First-principles data

Formula & Symmetry & System & expt. & Functional & Remark & Result \\
\hline
PbZn$_{2}$Hg & F$\bar{4}$3m & - & - & DFT (LDA) & - & volume 20 Å³ per atom \\
Zn$_{5}$MnO$_{6}$ & P3m1 & uniaxially strained by +3% along [11$\bar{2}$0] & - & rigid-ion Morse (force field) & - & volume 12 Å³ per atom \\
Mg3CTe & Pm-3m & - & - & DFT-PBEsol & - & computed band gap 0.7 eV \\
2H-CuInO2 & P63/mmc & +2.4% shear strain between [11-20] and [0001] & - & vdW-DF-cx & - & computed band gap 0.2 eV \\
3C-SiC & F-43m & +2.25% biaxial strain in the (110) plane, other dimensions held & unstrained SiC (3C, F-43m): static permittivity = 10 & DFT-PBE & - & static dielectric constant 11 \\
ordered CuIn$_{0.5}$Al$_{0.5}$O$_{2}$ & P$\bar{3}$m1 & (10$\bar{1}$0) biaxial strain, ε = +1% & - & HSEsol & - & computed smallest direct gap 3.162 eV \\
CaLi$_{4}$B$_{2}$O$_{6}$ & Pnnm & (100)-plane biaxial strain: +3%, cell clamped out of plane & - & DFT-PBE & doubtful & hole mass (harmonic mean over directions) 4.149 m_e \\
sulvanite copper niobium sulfide & P$\bar{4}$3m & - & - & DFT-PBEsol & - & Poisson's ratio (Hill average) 0.245; longitudinal speed of sound in a polycrystal 4.410 km/s; transverse speed of sound in a polycrystal 2.563 km/s; elastic Debye temperature 312.1 K \\
Pt3S2Se4 & C2/m & -2.4% biaxial strain in the (001) plane & - & PBE+D3(BJ) & - & lowest optical phonon at the zone centre (negative if imaginary) 91.07 cm⁻¹ \\
cubic cadmium(II) telluride & - & under uniaxial strain of +2.4% in the [110] direction, other dimensions fixed & - & bond-order (force field) & - & energy relative to the unstrained cell 3.606 meV/atom; uniaxial stress, positive in tension 1.397 GPa \\
Ta2Nb3N5 & Cm & -2% biaxial strain in the (001) plane & - & PET-MAD-S 1.6 (machine-learned potential) & - & energy relative to the unstrained cell 18.33 meV/atom; mean in-plane stress, positive in tension -13.78 GPa \\
HFeO$_{2}$ & C2/c & - & - & DFT (LDA) & - & magnetic moment 0.0 μB per atom \\
Ba$_{2}$ZnAsBi & Ima2 & - & - & HSE06@PBE & - & computed smallest direct gap 0.883 eV \\
ordered Sn$_{0.25}$Si$_{0.75}$C & P$\bar{4}$3m & uniaxially strained by -0.5% along [111] & - & GFN1-xTB (tight binding) & - & volume 12 Å³ per atom \\
Pb$_{3}$CdTe$_{4}$ & Pm$\bar{3}$m & (001) biaxial strain, ε = +2.4% & - & GFN1-xTB (tight binding) & - & volume 31 Å³ per atom \\
BiVS4 & P-6m2 & spins ferromagnetic & - & PBE+D3(BJ) & - & formation energy -0.3 eV per atom \\
WReVNbS$_{8}$ & Pmm2 & - & - & PET-OMat-S (machine-learned potential) & doubtful: it includes the strain energy of another functional's geometry & formation energy -0.7 eV per atom \\
CrHf$_{2}$N$_{3}$ & P$\bar{3}$m1 & - & - & SevenNet-l3i5 (machine-learned potential) & - & formation energy -1.3 eV per atom \\
rhombohedral barium titanium oxide & R3m & (0001) biaxial strain, ε = +1.5% & unstrained BaTiO3 (R3m): volume = 12.84 Å³/atom (diffraction) & PET-OMAD-S (machine-learned potential) & - & volume 13 Å³ per atom \\
Co$_{2}$Si (dicobalt silicide) & Fm$\bar{3}$m & collinear AFM, moments changing sign from one (001) plane to the next & Co2Si (α (orthorhombic), Pnma): density = 7.42 g/cm³ & DFT-PBE & - & lattice constant a 5.270 Å; density 6.625 g/cm³; mean distance to the nearest neighbour 2.282 Å \\
VMn2Sn & Fm-3m & - & - & DFT-PBE & doubtful & magnetic moment 0.2 μB per atom \\
MoNb$_{2}$N$_{3}$ & P$\bar{6}$m2 & uniaxially strained by -1.5% along [1$\bar{1}$00] & - & MACE-MPA-0 (machine-learned potential) & - & energy relative to the unstrained cell 2.871 meV/atom; uniaxial stress, positive in tension -5.903 GPa \\
CoNiSi4 & C2/m & +3% biaxial strain in the (001) plane & - & DFT (LDA) & - & lattice constant a 12.82 Å; lattice constant b 3.863 Å; lattice constant c 6.357 Å; density 4.956 g/cm³; mean distance to the nearest neighbour 2.301 Å; shortest distance from Co to its first shell of neighbours 2.277 Å \\
Zr$_{2}$BiKO$_{6}$ & Pmm2 & at p = 10 GPa & - & MACE-MPA-0 (machine-learned potential) & - & volume 14 Å³ per atom \\
NaAsS2 & R-3m & at 4.5 GPa & - & MACE-MPA-0 (machine-learned potential) & - & elastic constant C44 42.43 GPa \\
rock-salt YN & Fm-3m & - & band gap = 1.5 eV & DFT-PBE & - & computed band gap 0.2 eV \\
GeAs2S2Te2 & R3m & on the lattice of GeSb2S2Te2 & - & DFT (LDA) & - & computed band gap 0.0 eV \\
GaSe (gallium monoselenide) & - & two-dimensional structure & - & optB88-vdW & - & electron effective mass 0.15 electron masses \\
ordered Sn$_{0.25}$Ge$_{0.75}$Se$_{0.75}$Te$_{0.25}$ & Pm & (001) biaxial strain, ε = -1.5% & - & rev-vdW-DF2 & - & lattice constant a 4.577 Å; lattice constant b 3.939 Å; lattice constant c 11.24 Å; density 5.742 g/cm³; mean distance to the nearest neighbour 2.659 Å; shortest distance from Se to its first shell of neighbours 2.578 Å \\
Ga$_{5}$InPAs$_{5}$ & P3m1 & - & - & DFT-PBEsol & - & lattice constant a 4.026 Å; lattice constant c 19.80 Å; density 5.193 g/cm³; mean distance to the nearest neighbour 2.455 Å \\
La2IrIn8 & P4/mmm & +1.2% biaxial strain in the (001) plane & unstrained La2IrIn8 (P4/mmm): volume = 24.79 Å³/atom (293 K, diffraction) & CHGNet 0.3.0 (machine-learned potential) & - & volume 26 Å³ per atom \\
MoIrO$_{5}$ & Amm2 & (001) biaxial strain, ε = +0.8% & - & SevenNet-0 (machine-learned potential) & - & energy relative to the unstrained cell 2.278 meV/atom; mean in-plane stress, positive in tension 3.236 GPa \\